At the DFT (r2SCAN) level, Y12Cu5In [Immm, no. 71] shows a largest atomic moment of 0.03 μB, a magnetisation of 0.02 T and a size of the spin polarisation at Fermi level of 7 %.

At the DFT (r2SCAN) level, Ta5N6 [P63/mcm] shows a root-mean-square Fermi velocity of 3.29 10⁵ m/s, a plasma frequency along a of 2.78 eV, a plasma frequency along b of 2.78 eV and a plasma frequency along c of 3.57 eV.

According to DFT (r2SCAN), La3Mg2TaO9 [P21/c, no. 14] (temperature: 300) has a mean lattice thermal conductivity with one isotope of each element at 300 K by the Boltzmann equation in r2SCAN of 2.76 W/(m K), a share of the heat-carrying phonons' scattering that is by four-phonon collisions at 300 K by the Boltzmann equation in r2SCAN of 5.6 % and a free path beyond which half of the heat is carried at 300 K by the Boltzmann equation in r2SCAN of 47.6 nm.

According to linear response in r²SCAN, Ba4Nb3O10 [I4/mmm, no. 139] has an electron-phonon coupling λ of 0.23.

At the DFT (r2SCAN) level, EuB2S4 [P21/c, no. 14] shows a free path beyond which half of the heat is carried at 300 K by the Boltzmann equation in r2SCAN of 22.0 nm and a share of the heat-carrying phonons' scattering that is by four-phonon collisions at 300 K by the Boltzmann equation in r2SCAN of 7.7 %.

At the r²SCAN+rVV10 level, the (001) surface of As4S4 [C2/c] shows a surface energy of 0.17 J/m².

At the AMSET (on r²SCAN's bands) level, RaGe4O9 [P321, no. 150] shows a mobility of electrons in the photodiode of 37.0 cm²/(V s) and a mobility of holes in the photodiode of 1.0 cm²/(V s).

According to DFT (r2SCAN), the (11-24) surface of HfVB4 [P6/mmm] has a surface energy of 2.65 J/m².

At the DFT (r2SCAN) level, Pb2IClF2 [P4/nmm, no. 129] shows an electronic permittivity by r2SCAN of 4.94.

According to hybrid DFT (HSE06), AgZn2GaS4 [Pmn21, no. 31] has a calculated least direct gap of 2.85 eV.

According to DFT (r2SCAN), a (100) slab of Na2ZnSi2O6 [C2/c, no. 15] has a surface energy of 0.92 J/m².

According to DFT (r2SCAN), TaOsSb [F-43m, no. 216] has a density of 13.78 g/cm³, an energy above competing phases of -78 meV/atom and a cohesive energy of 6.49 eV/atom.

According to DFT (r2SCAN), the (010) surface of ZnWO4 [P2/c] has an ionization potential of 7.46 eV.

At the DD-RSH-CAM with spin-orbit coupling level, Ba4Hf3O10 [I4/mmm, no. 139] shows a calculated excess of the least direct gap over the band gap by DD-RSH-CAM of 0.12 eV.

According to DFT (r2SCAN), Tb2PbN [P63/mmc] has a density of 10.43 g/cm³, an energy above competing phases of 41 meV/atom and a states at Fermi level of 0.30 per eV per atom.

At the r²SCAN+U level, CuMgVO4 [Cmcm, no. 63] shows a static dielectric constant of 10.9.

According to a learned potential, harmonic, on a structure that the potential relaxed and DFT didn't, Zn5SeS4 [I-4] has a lowest optical phonon at Γ (negative if imaginary) by a learned potential of 90 cm⁻¹, a highest phonon at Γ without the LO shift by a learned potential of 340 cm⁻¹, a lowest phonon among the waves that double the cell (negative if imaginary) by a learned potential of 59 cm⁻¹, a most imaginary phonon (negative, or 0 if there is none) by a learned potential of 0 cm⁻¹, a top of the phonon spectrum by a learned potential of 354 cm⁻¹ and a mean phonon frequency by a learned potential of 206 cm⁻¹.

At the DFT (r2SCAN) level, Ti3O5 [Cmcm] shows a largest atomic moment of 0.52 μB, a magnetisation of 0.25 T, a size of the spin polarisation at Fermi level of 100 % and a lead of parallel spins over the best other order of 5 meV per magnetic atom.

At the r²SCAN+rVV10 level, a (01-12) slab of Mg2Al2Se4S [P3m1, no. 156] shows a surface energy of 0.64 J/m².

When CaS (Fm-3m) is measured, the volume is 23.03 Å³/atom (diffraction). At the DFT (r2SCAN) level, CaS [F-43m] shows a volume of 31.0 Å³ per atom.

According to DFT (r2SCAN), Sr2Ga2TaSbO10 [P-1, no. 2] has a formation energy of -2.61 eV per atom.

At the r²SCAN, from the optical spectrum level, LaPtGeSi [Cmcm] shows a plasma energy of the free electrons of 4.39 eV.

According to r²SCAN+rVV10, a (2-10) slab of In5GeSb3Te [P1, no. 1] has a surface energy of 0.57 J/m².

According to r²SCAN+rVV10, a (100) slab of Dy2TeSe2 [Pnma, no. 62] has a surface energy of 0.65 J/m².